Q: What does GGA-PBEsol give for HfZrSr2O6 [Cm]?
A: The atomic volume is 14.0 Å3/atom.

Q: What does GGA-PBE give for zinc blende magnesium selenide [F-43m]?
A: The atomic volume is 26.9 Å3/atom.

Q: What does LAK give for InAlN2 [Cm]?
A: The electron band mass is 0.22 m_0.

Q: What does r2SCAN meta-GGA give for kyanite (Al2SiO5) [P-1] (at 1.5 GPa)?
A: The hole conductivity effective mass (directional harmonic mean) is 2.370 m_0.

Task: estimate the PET-OMAD-S+D3(BJ) (machine-learned potential) result for Si2N2O (disilicon dinitride oxide) [Cmc21] (-1% strain applied along the [001] axis).
Answer: total energy per atom referenced to zero strain 1.009 meV per atom and uniaxial tensile stress (negative in compression) -2.806 GPa

Q: What does GGA-PBE give for GeTiO4 [P-421m] (lattice fixed to that of HfTiO4)?
A: The mean nearest-neighbour (NN) spacing is 1.982 Å and the average distance from the Ge site to its 6 nearest neighbors is 2.016 Å.

Task: estimate the r2SCAN meta-GGA result for vacancy-ordered double perovskite rubidium hexachloroplatinate.
Answer: computed band gap 2.16 eV

Q: What does GGA-PBEsol give for LuNbO4 (lutetium niobate) [P21]?
A: The electron band mass is 1.76 m_0.

Task: estimate the MACE-MPA-0 (machine-learned potential) result for Sc5Y2N7 [C2/m].
Answer: bulk modulus B0 183 GPa

Q: What does PET-OMat-S (machine-learned potential) give for Ti2Mo2CN3 [P3m1] (-0.5% uniaxial strain along [0001])?
A: The atomic volume is 10.0 Å3/atom.

Q: What does GW (G₀W₀@PBEsol) give for ordered Mg0.5Zn0.5O [P-4m2] (under an applied pressure of 10 GPa)?
A: The computed min. direct gap is 4.044 eV.
Experimentally, Mg0.5Zn0.5O (alloy, P63mc) has a band gap of 4.5 eV (film).

Q: What does PET-OMAD-S (machine-learned potential) give for ordered TiSi0.5Ge0.5 [C2/m] (under +3.6% shear between [001] and [010])?
A: The total energy per atom referenced to zero strain is 3.818 meV per atom and the τ is 2.288 GPa.

Task: estimate the PBE0@PBE result for Cs4F2ICl [P4/mbm].
Answer: computed band gap 5.85 eV

Task: estimate the GGA-PBE result for ordered Mg0.25Zn0.75O [P3m1].
Answer: atomic volume 12.3 Å3/atom

Q: What does DFT-LDA give for h-boron nitride [P63/mmc]?
A: The atomic volume is 8.7 Å3/atom.
When it is measured, the volume is 9.04 Å³/atom (diffraction).

Q: What does GGA-PBE give for AlGaZnO4 [Imma] (+2.4% (001) biaxial strain) (remark: doubtful)?
A: The hole conductivity effective mass (directional harmonic mean) is 1.460 m_0.